First-principles data

Q: What does HSE06@PBE give for ordered Hf0.25Zr0.75S2 (P-4m2)?
A: The computed bandgap energy is 1.79 eV.

Q: What does HSE06 give for TiTaO4 (P-421m) (-0.75% biaxial strain in the (001) plane)?
A: The computed bandgap energy is 1.75 eV.

Task: estimate the PBE+D3(BJ) result for ordered W0.5Mo0.5Te2 (P21/m) (biaxial ε∥ = -1.6%, (001) plane).
Answer: computed bandgap energy 0.00 eV

Q: What does optB88-vdW give for Na6SnWO8 (P2) (+1.2% biaxial strain in the (001) plane)?
A: The computed bandgap energy is 2.48 eV.

Task: estimate the HSE06@PBE result for CdGe2HfO5 (P3m1).
Answer: computed bandgap energy 1.49 eV

Task: estimate the HSEsol result for BaTiO3 (Cmcm) (at 4 GPa).
Answer: computed bandgap energy 3.26 eV
In experiments on BaTiO3 (perovskite) at ambient pressure, the band gap is 3.4 eV (thermal gap (electron-hole ionisation enthalpy), extrapolated to 0 K).

Q: What does r2SCAN give for Ru2ScNaO6 (I-42m)?
A: The computed bandgap energy is 0.00 eV.

Task: estimate the PBEsol result for Ta2O5 (Cmmm) (+3% uniaxial strain along [100]).
Answer: computed bandgap energy 1.99 eV
In the lab, unstrained Ta2O5 (Amm2) shows a band gap of 4.0 eV (powder, diffuse reflectance).

Q: What does LDA give for CdCaAsBr (P-6m2) (in the CaCdAsCl lattice)?
A: The computed bandgap energy is 0.00 eV.

Task: estimate the LDA result for Cr4NiMgO8 (F-43m) (biaxial ε∥ = +2.4%, (111) plane).
Answer: computed bandgap energy 0.00 eV

Q: What does HSE06@PBE give for TaInCl8 (P2)?
A: The computed bandgap energy is 4.15 eV.

Q: What does HSE06@PBE give for CdCl2 (R-3m) (biaxial ε∥ = +2%, (0001) plane)?
A: The computed bandgap energy is 4.59 eV.
In the lab, unstrained CdCl2 (R-3m) shows a band gap of 6.4 eV (single crystal, near-normal-incidence reflectance).

Q: What does HSE06@PBE give for SnCdO2 (P4mm) (in the MgSnO2 lattice)?
A: The computed bandgap energy is 1.00 eV.

Q: What does PBE give for GeTiO4 (Pmn21) (in the GeSiO4 lattice)?
A: The computed bandgap energy is 2.36 eV.

Q: What does PBEsol give for ordered Mg0.375Zn0.625O (Pm) (uniaxial ε_[001] = +2%, ε⊥ = 0)?
A: The computed bandgap energy is 1.44 eV.

Task: estimate the PBEsol result for FeCdTe2 (P-4m2) (biaxial ε∥ = +1%, (001) plane).
Answer: computed bandgap energy 0.00 eV

Q: What does HSE06@PBE give for GeSi5 (I-4m2)?
A: The computed bandgap energy is 1.13 eV.

Q: What does GW (G₀W₀@PBE) give for LuTaO4 (P-4m2) (at 12 GPa) (remark: doubtful)?
A: The computed bandgap energy is 1.91 eV.

Q: What does PBEsol give for Sr2TiSnO6 (I4/m) (at 2 GPa)?
A: The computed bandgap energy is 2.91 eV.

Task: estimate the HSE06@PBE result for KTlI2 (P4/mmm).
Answer: computed bandgap energy 3.27 eV

Task: estimate the PBEsol+D3 result for Ga5InN6 (R3).
Answer: computed bandgap energy 1.43 eV

Task: estimate the B3LYP result for scheelite-type AgTcO4 (I41/a).
Answer: computed bandgap energy 2.91 eV

Task: estimate the PBEsol result for GaSc4YN6 (Cm).
Answer: computed bandgap energy 0.34 eV

Q: What does PBEsol give for LaKSiS4 (P21/m) (uniaxial ε_[100] = -1.5%, ε⊥ = 0)?
A: The computed bandgap energy is 2.49 eV.

Task: estimate the B3LYP result for Ba2ZrTiO6 (P4mm).
Answer: computed bandgap energy 4.17 eV
Measurements on Ba2ZrTiO6 (alloy, Pm-3m) find a band gap of 3.3 eV (diffuse reflectance).

Task: estimate the PBEsol0 result for wurtzite CuI (P63mc).
Answer: computed bandgap energy 2.45 eV
Measurements on CuI (cubic (Td)) find a band gap of 3.12 eV (single crystal, direct).

Q: What does PBEsol give for AgCoV (Imm2) (biaxially strained by +3% in the (001) plane, cell otherwise fixed) (remark: doubtful)?
A: The computed bandgap energy is 0.00 eV.

Task: estimate the HSE06@PBE result for Bi2O2S (I4/mmm).
Answer: computed bandgap energy 1.54 eV

Q: What does r2SCAN give for antifluorite Li2S?
A: The computed bandgap energy is 3.87 eV.

Task: estimate the HSE06 result for a sheet of SnI2.
Answer: computed bandgap energy 2.73 eV

Q: What does PBE give for ZrPbS3 (Pnma) (biaxial ε∥ = -3.6%, (010) plane)?
A: The computed bandgap energy is 1.20 eV.

Q: What does vdW-DF-cx give for Ti3Zr3Hf2N8 (P2/m)?
A: The computed bandgap energy is 0.00 eV.